crystal & symmetry & case & functional & calculated electronic band gap [eV] & measured \\
\hline
TiIrPd$_2$Si$_4$ & No. 6 & +1% biaxial strain parallel to (001) & LDA & 0.00 & - \\
InBAsSb & No. 160 & at 1 GPa & SCAN & 0.00 & - \\
ordered AlSe$_{0.75}$S$_{0.25}$ & No. 156 & - & LDA & 1.03 & - \\
Mg$_2$SnSe$_2$Te & No. 156 & at 1.5 GPa & PBE & 0.23 & - \\
fluorite calcium difluoride & - & -3% biaxial strain parallel to (001) & GW (G0W0 from LDA) & 11.14 & unstrained CaF2 (Fm-3m): band gap = 12.2 eV \\
ordered Cd$_{0.5}$Zn$_{0.5}$S & No. 156 & using the CdZnSe$_2$ cell parameters & HSE06@PBE & 2.01 & - \\
ordered Li$_2$Zr$_{0.5}$Ti$_{0.5}$SiO$_5$ & No. 99 & +2.4% biaxial strain parallel to (001) & HSE06 & 4.94 & - \\
1T-TaS2 & P-3m1 & +0.5% uniaxial strain along [1-100] & LDA & 0.00 & - \\
spinel CdIn2O4 & Fd-3m & +2.25% biaxial strain in the (110) plane, other dimensions held & RPBE & 0.83 & - \\
InB$_5$P$_6$ & No. 38 & - & r2SCAN+rVV10 & 0.00 & - \\
Pb3S2Se & I4/mmm & +1% biaxial strain in the (001) plane & revPBE & 0.41 & - \\
Hg$_3$S$_2$Se & No. 156 & - & rSCAN & 0.00 & - \\
ordered Bi$_2$S$_{1.5}$Te$_{1.5}$ & No. 160 & - & PBE+D3(BJ) & 0.29 & Bi2S1.5Te1.5 (alloy, R-3m): band gap = 0.2 eV (ARPES at 10-80 K) \\
yttrium orthotantalate & No. 65 & - & WC & 2.71 & YTaO4 (phase not stated): optical gap = 5.0 eV (luminescence excitation spectrum) \\
ordered Ba$_{0.5}$Sr$_{0.5}$ZrO$_3$ & No. 25 & - & HSE06@PBE & 5.21 & - \\
3R-moly disulfide & No. 160 & at 2 GPa & GW (G0W0 from PBE) & 0.98 & - \\
ordered BaZr$_{0.5}$Ti$_{0.5}$O$_3$ & No. 225 & +1.5% biaxial strain parallel to (001) & B3LYP & 4.11 & unstrained BaZr0.5Ti0.5O3 (alloy, Pm-3m): band gap = 3.3 eV (diffuse reflectance) \\
ScMg$_2$Se$_3$F & No. 187 & +3% biaxial strain parallel to (0001) & GW (G0W0 from PBE) & 3.05 & - \\
L12 FeNi$_3$ & No. 221 & [001] axis strained uniaxially by +0.5% & WC & 0.00 & - \\
α-quartz SiO2 & P3121 & -1.2% biaxial strain in the (0001) plane & PW91 & 5.81 & unstrained SiO2 (quartz, P3121): band gap = 9.0 eV (approximate) \\
Fe4Ni & R-3m & at 4.5 GPa & PBE & 0.00 & - \\
BaSnZr2O6 & I-42m & - & LDA & 2.65 & - \\
ordered Ti$_{1.5}$Zr$_{0.5}$NbN$_3$ & No. 156 & at 4 GPa & PBEsol & 0.00 & - \\
W$_3$SnS$_5$Se$_3$ & No. 156 & [11-20] axis strained uniaxially by -1.5% & PBE+D3(BJ) & 0.00 & - \\
ordered Hf$_{0.5}$Zr$_{0.5}$O$_2$ & No. 7 & - & PBEsol & 3.73 & - \\
ordered Zr$_{0.75}$Ti$_{0.25}$S$_2$ & - & two-dimensional structure & PBE & 0.73 & - \\
Zr4Fe6AlSb & P-3m1 & spins alternating (0001) planes & LAK & 0.00 & - \\
wurtzite carborundum & - & - & r2SCAN & 2.66 & band gap = 3.3 eV (2H, indirect) \\
ordered SnS$_{0.5}$Se$_{1.5}$ & No. 156 & +1% biaxial strain parallel to (0001) & HSE06@PBE & 1.06 & - \\
lead monosulfide & No. 194 & wurtzite-type initial configuration & GW (G0W0 from PBE) & 1.95 & PbS (Fm-3m): band gap = 0.41 eV (direct) \\
Hf4ZrN5 & R-3m & at 15 GPa & PBEsol & 0.00 & - \\
Ru$_2$RhAl$_3$ & No. 47 & - & LDA & 0.00 & - \\